Compound & Space group & System & Functional & Remark & Result & experiment \\
\hline
heterogenite (HCoO2) & R-3m & - & TM & doubtful: it includes the strain energy of another functional's geometry & energy of formation -1.14 eV/atom & - \\
Mn2TiS4 & C2/m & - & SevenNet-l3i5 (machine-learned potential) & - & energy of formation -0.87 eV/atom & - \\
LaIr2GaGe & P4/nmm & (100) surface, 6.3 Å film & HISS & - & theoretical band gap 0.00 eV & - \\
LuCuO2 & P63/mmc & point defect Cu_{Lu}[0], 32-atom cell, from the pure elements & DFT-r2SCAN & - & defect formation energy 8.75 eV & - \\
FeCo5Ni12 & Cmmm & (100) surface plane, 10.4 Å film & r2SCAN+rVV10 & doubtful: it includes the strain energy of another functional's geometry & surface energy 2.91 J/m2 & - \\
IrIn & C2/m & (100) surface plane, 6.5 Å film & DFT-PBEsol & doubtful: the cells may differ in a second way, such as a distortion that only some of them made, so their differences needn't come from the stated change & work function 4.12 eV & - \\
Ta5As2P3 & P-6m2 & point defect Va_{Ta}[0] (site 3 of 3), 30-atom cell & DFT-PBEsol & - & density of states within about 0.4 eV of the Fermi level 0.494 states/eV per atom & - \\
cubic KTaO3 & - & point defect Ag_{Ta}, 12.5% Ag & DFT-PBEsol & doubtful: the moment doesn't fit the electron count, so bands are partly filled on this k-mesh & net spin moment of the cell 0.694 μB; largest spin moment on one atom 0.164 μB & - \\
CaCuBi & F-43m & (110) surface plane, 4.7 Å film & DFT-HSE06 & - & electron affinity 2.74 eV & - \\
TiNbWAl & P4mm & (110) surface plane, 9.2 Å film & DFT-PBEsol & - & work function 4.73 eV & - \\
Mg3Sc2SiO8 & Cm & neutral Mg-on-Sc antisite (site 1 of 2), 28-atom cell & DFT-r2SCAN & - & net spin moment of the cell 1 μB; largest spin moment on one atom 0.364 μB & - \\
rhombohedral GaF3 & - & (10-10) surface plane, 4.3 Å film & HISS & doubtful: the cells may differ in a second way, such as a distortion that only some of them made, so their differences needn't come from the stated change & electron affinity 4.29 eV & - \\
KCaClBr2 & Cmcm & - & DFT-PBEsol & - & mean electron mass 0.74 m_e & - \\
InGa5TeSe5 & Cm & - & rVV10 & without LO-TO splitting & top optical phonon 275 cm-1 & - \\
rutile-type SiO2 & - & - & DD-RSH-CAM & - & theoretical band gap 9.65 eV & optical gap = 8.75 eV (single crystal, 290 K, optical absorption threshold) \\
InGa3N2As2 & Cmm2 & point defect Va_{Ga}[0] (site 2 of 2), 32-atom cell & DFT-r2SCAN & - & density of states within about 0.4 eV of the Fermi level 0.175 states/eV per atom & - \\